First-principles data

Formula; Symmetry; Case; Theory; Remark; Result; experimental value
ReTe2; Pa-3; -1.6% biaxial strain in the (110) plane; DFT-PBE; -; atomic volume 23.1 Å³ per atom; -
alpha-Sr2VO4; I4/mmm; -1.5% biaxial strain in the (110) plane; DFT-PBEsol; -; total magnetic moment per atom 0.12 μ_B/atom; -
yttrium sesquioxide; R-3c; -; RPBE; -; calculated smallest valence-to-conduction band gap at the same k-point 4.783 eV; Y2O3 (Ia-3): band gap = 5.6 eV (approximate value)
TaMoTe4; -; 2D form; MS2; doubtful: it includes the strain energy of another functional's geometry; E_form -0.30 eV atom⁻¹; -
Cs2MgCoF6; P4/mmm; -; PBE+U; -; total magnetic moment per atom 0.00 μ_B/atom; -
B3PAsSb; P3m1; -; DFT-PBEsol; -; E_form 0.08 eV atom⁻¹; -
CoNi3GeSi3; Pm; +2% equibiaxial strain in (001); DFT-PBEsol; -; "energy relative to the unstrained structure 8.697 meV atom⁻¹; mean in-plane normal stress in the tension-positive convention 5.649 GPa"; -
C15 KBi2; -; -; PET-OMat-S (machine-learned potential); -; K0 30 GPa; -
awaruite (Ni3Fe); -; -; DFT-PBE; -; "density of states N(E) averaged over approximately EF ± 0.2 eV 0.727 states/eV per atom; mean Fermi velocity ⟨vF⟩ 3.349 10⁵ m/s; spin polarisation in the vicinity of the Fermi level -59.64 %; largest on-site spin moment 2.939 μ_B; total energy with respect to the R-3m structure -81.45 meV atom⁻¹"; ordered moment = 2.75 μB (for Fe, neutron diffraction)
titanium(IV) oxide; P3221; -; rigid-ion Morse (force field); -; K0 85 GPa; TiO2 (phase not stated): bulk modulus = 203 GPa (isothermal, Birch-Murnaghan fit with K' fixed at 4.0, static compression X-ray diffraction)
CuAu-ordered InGaP2; P-4m2; -; PET-MAD-S 1.6 (machine-learned potential); -; E_form -0.42 eV atom⁻¹; -
beryllium dihydride; P3121; -; HSE06@PBE; -; calculated bandgap energy 6.99 eV; -
Ru3Cu3Al2; R-3m; -; SevenNet-l3i5 (machine-learned potential); -; lowest zone-centre optic mode frequency (negative when imaginary) 68.20 cm⁻¹; -
GaInSb2; P3m1; -; DFT-PBE; -; E_form -0.12 eV atom⁻¹; -
In2PtBi2; C2/c; +3.6% equibiaxial strain in (001); DFT-PBE; doubtful; density of states N(E) averaged over approximately EF ± 0.2 eV 0.551 states/eV per atom; -
Fe2IrAl; P4/mmm; -; DFT (LDA); -; total magnetic moment per atom 0.33 μ_B/atom; -